Simulation summary

DFT-PBEsol run on Y₂CoNiIn₄ in Amm2 finished: volume = 20.0 Å³ per atom
DFT-r2SCAN run on YCo3B2 in P6/mmm finished: volume = 10.7 Å³ per atom [measured: volume = 11.11 Å³/atom (diffraction)]
rSCAN run on Li₂IrGa in F4̄3m finished: volume = 13.1 Å³ per atom [measured: Li2IrGa (Fm-3m): volume = 13.77 Å³/atom (diffraction)]
N12 run on Ga₄NP₂As in Cm finished: volume = 18.0 Å³ per atom